r2SCANh predicts that Ag₁₆BiCu₈P₇S₃₂ [I-4] has a theoretical E_gap with SO coupling of 1.11 eV, a D_calc of 4.69 g/cm3 and an energy relative to competing phases of 27 meV/atom.
DFT-PBEsol predicts that WNi₃ [Pmmn] has a shear modulus of 109 GPa and a Young's modulus of 288 GPa.
r2SCANh gives ZnAlPS [R3m] a mean atomic volume of 20.0 Å³/atom.
rev-vdW-DF2 gives a (10-2)-oriented surface of ZrTe₂S [P2₁/m] a surface energy γ of 0.26 J m-2.
DFT-r2SCAN gives a (101)-oriented surface of Y₅TeSe₄ [C2/m] an adsorption energy of intact NH₃ (r²SCAN) of -1.01 eV.
DFT-HSE06 predicts that In₆S₇ [P2₁/m] has a theoretical direct band gap of 0.81 eV. In the lab, it shows a band gap of 0.75 eV (intrinsic dark conductivity).
DFT-HSE06 predicts that CaZnF4 [I41/a] has a theoretical bandgap energy of 7.84 eV.
DFT-r2SCAN predicts that the (130) surface of LaRu4B4 [P42/n] has a surface energy γ of 2.18 J m-2.
r2SCAN+rVV10 predicts that SnIrSe [P2₁/c] (temperature: 300) has a r2SCAN Boltzmann-transport lattice thermal conductivity κl along the best-conducting direction at room temperature of 15.74 W m-1 K-1, an isotope-pure κph at room temperature, averaged over directions (BTE, r2SCAN) of 15.96 W m-1 K-1, a fractional four-phonon contribution to the inverse lifetime of heat-carrying phonons at room temperature from Boltzmann transport theory at the r2SCAN level of 2.0 %, a Λ50 at room temperature (phonon BTE, r2SCAN) of 120.3 nm, a lattice thermal conductivity κa at room temperature from r2SCAN BTE calculations of 15.31 W m-1 K-1 and a lattice contribution to the thermal conductivity along b at room temperature (Boltzmann transport, r2SCAN meta-GGA) of 15.70 W m-1 K-1.
DFT-r2SCAN predicts that GeSiO₄ [P3₁21] has a formation energy from the elements of -2.37 eV/atom.
DFT-r2SCAN gives Ca₃Al₂Ge₂ [Immm] a formation energy from the elements of -0.61 eV/atom.
DFT-r2SCAN predicts that RhPt₃ [I4/mmm] has a highest magnetic moment on any atom of 1.02 μ_B, a net magnetization of 0.41 T, a magnitude of the spin polarisation of the Fermi-level density of states of 6 % and an energy by which FM order is favored over the best competing order of 54 meV per magnetic atom.